r²SCAN+U gives Mg3NiO4 in Pm-3m a magnetic moment of 0.0 μB/atom.
r²SCAN0 gives CuRhTe4 in P21/c a magnetic moment of 0.0 μB/atom.
r²SCAN+U predicts that Li2MnF5 in C2/c has a magnetic moment of 0.0 μB/atom.
r²SCAN+rVV10 predicts that elpasolite Cs2LiLaBr6 has a magnetic moment of 0.0 μB/atom.
In the lab, Mn2CoAl (F-43m) shows a saturation moment per atom of 0.4875 μB (polycrystal, 5 K, SQUID). r2SCAN predicts that Mn2CoAl in F-43m has a magnetic moment of 0.5 μB/atom.
r2SCAN predicts that CaAlSiN3 in Cc has a magnetic moment of 0.0 μB/atom.
LDA gives ScAuGe in P63mc a magnetic moment of 0.0 μB/atom.
r2SCAN predicts that AlSbO4 in Cmmm has a magnetic moment of 0.0 μB/atom.
r2SCAN predicts that VWO4 in Pbcn (remark: the magnetic order is undecided) has a magnetic moment of 0.0 μB/atom.
r2SCAN predicts that Fe13Co2 in C2/m has a magnetic moment of 2.5 μB/atom.
r2SCAN predicts that Ca3MoO6 in R-3 has a magnetic moment of 0.0 μB/atom.
r2SCAN gives NaMn3V4O12 in Im-3 a magnetic moment of 0.9 μB/atom.
r²SCAN+rVV10 predicts that powellite (CaMoO4) has a magnetic moment of 0.0 μB/atom.
r2SCAN predicts that Cs3Mg2F7 in I4/mmm has a magnetic moment of 0.0 μB/atom.
r²SCAN+rVV10 gives ZnTe in P6422 a magnetic moment of 0.0 μB/atom.
r²SCAN+U predicts that beta-MgMoO4 has a magnetic moment of 0.0 μB/atom.